Q: What does r2SCAN give for Zr3N4 in I-43d, No. 220?
A: The mean atomic volume is 15.9 Å^3/atom.

Q: What does HSE06 give for Pb2SnSeTe2(10-10) surface in P-3m1, No. 164 (film 15.7 angstroms in thickness)?
A: The calculated energy gap is 0.88 eV.

Task: estimate the PBEsol result for CsKNO8I in I-4m2 (remark: doubtful: the average over energy may be far from the value at the Fermi level itself, and can even change the other way).
Answer: density of electronic states g(E) within roughly 0.4 eV on either side of the Fermi level 0.639 states/eV per atom

Q: What does r2SCAN give for a F(C) center in TiTaCN in R3m, No. 160 (1-in-7 replacement)?
A: The density of electronic states g(E) within roughly 0.4 eV on either side of the Fermi level is 0.356 states/eV per atom.

Task: estimate the optB86b-vdW result for VCoSi in F-43m, No. 216 (remark: doubtful: it includes the strain energy of another functional's geometry).
Answer: enthalpy of formation -0.56 eV/atom

Q: What does SevenNet-l3i5 (machine-learned potential) give for Pd2GeSi in Pmn21, No. 31?
A: The mean atomic volume is 15.9 Å^3/atom.

Q: What does PBEsol give for L11 NiCu(11-20) surface (film 3.7 angstroms in thickness)?
A: The density of electronic states g(E) within roughly 0.2 eV on either side of the Fermi level is 1.009 states/eV per atom, the spin polarization near the Fermi level is -46.99 % and the maximum site-projected spin moment is 0.540 Bohr magnetons.

Task: estimate the PBEsol result for NbWCo4 in F-43m, No. 216.
Answer: density of electronic states g(E) within roughly 0.4 eV on either side of the Fermi level 1.573 states/eV per atom, spin polarization near the Fermi level -4.14 % and maximum site-projected spin moment 0.167 Bohr magnetons

Task: estimate the r2SCAN+rVV10 result for a Sn(Mn) center in MnAlO3 in P-1, No. 2 (1-in-6 replacement).
Answer: net magnetic moment of the simulation cell (spin only) 5 Bohr magnetons and maximum site-projected spin moment 3.925 Bohr magnetons

Task: estimate the PBE result for CdScInO4(11-20) surface in R3m, No. 160 (film 7.0 angstroms in thickness).
Answer: surface energy σ 0.89 J/m²

Q: What does HSE06 give for C substituting for N in In2NP in P3m1 (1 in 9)?
A: The maximum site-projected spin moment is 0.063 Bohr magnetons.

Q: What does LDA give for Sc2MnSe4 in I41/amd, No. 141?
A: The calculated largest gap near E_F is 0.367 eV and the calculated HOMO-LUMO energy gap ΔE_HL is 0.367 eV.

Q: What does HSE06 give for Mg5S4Te(100) surface in I-4m2, No. 119 (film 4.1 angstroms in thickness)?
A: The ionization potential (IP) is 4.95 eV.

Q: What does PBE give for Co2PtNi2(11-20) surface in R3m, No. 160 (film 7.7 angstroms in thickness) (remark: doubtful: it includes the strain energy of another functional's geometry)?
A: The surface energy σ is 2.37 J/m².

Q: What does MS2 give for a nanosheet of WSSe in R3m, No. 160 (4L) (remark: doubtful)?
A: The ionization potential (IP) is 5.76 eV.

Task: estimate the LDA result for SiGe3O8 in Immm.
Answer: calculated energy gap 2.56 eV

Q: What does PET-OMAD-S (machine-learned potential) give for TaNbN2 in P-6m2, No. 187?
A: The enthalpy of formation is -1.36 eV/atom.

Q: What does PBEsol give for ScTaC2(11-20) surface in R-3m, No. 166 (film 9.5 angstroms in thickness)?
A: The surface energy σ is 3.37 J/m².

Task: estimate the PBE result for hexagonal FeGe in P6/mmm, No. 191.
Answer: unit-cell parameter a 4.969 angstrom, c lattice constant 4.058 angstrom, mass density 7.376 g/cm³, average nearest-neighbour interatomic distance 2.485 angstrom and smallest interatomic separation 2.485 angstrom
In the lab, FeGe (P6/mmm) shows a = 4.998, c = 4.051 Å (single crystal, 293 K, single-crystal X-ray diffraction).

Task: estimate the MACE-MPA-0 (machine-learned potential) result for MgZnO2 in P3m1, No. 156.
Answer: elastic constant C44 40.90 GPa, polycrystalline Poisson's ratio ν (Hill average) 0.346, longitudinal acoustic velocity (polycrystalline average) 6.678 km s⁻¹, polycrystalline transverse sound velocity 3.244 km s⁻¹ and Debye characteristic temperature from elastic data 470.6 K

Q: What does PBE give for Pt2GeSi(100) surface in Pmn21, No. 31 (film 7.3 angstroms in thickness) (remark: doubtful: it includes the strain energy of another functional's geometry)?
A: The surface energy σ is 1.34 J/m².

Task: estimate the r2SCAN+D3(BJ) result for a nanosheet of WMoS2Se2 in Pm, No. 6 (2L).
Answer: average nearest-neighbour interatomic distance 2.441 angstrom, separation of the outermost nuclei along the surface normal 9.799 angstrom and average interlayer distance d 6.408 angstrom

Q: What does r2SCAN give for orthorhombic Ag2SO4?
A: The unit-cell parameter a is 5.560 angstrom, the unit-cell edge length b is 10.97 angstrom, the c lattice constant is 12.52 angstrom, the mass density is 5.424 g/cm³, the average nearest-neighbour interatomic distance is 1.733 angstrom and the smallest interatomic separation is 1.484 angstrom.
In the lab, it shows a = 5.82 Å (oF56, on the paper's own axes) and a density of 5.46 g/cm³ (298 K).

Q: What does PBE give for AuPb4 in Ccce?
A: The density of electronic states g(E) within roughly 0.4 eV on either side of the Fermi level is 0.481 states/eV per atom.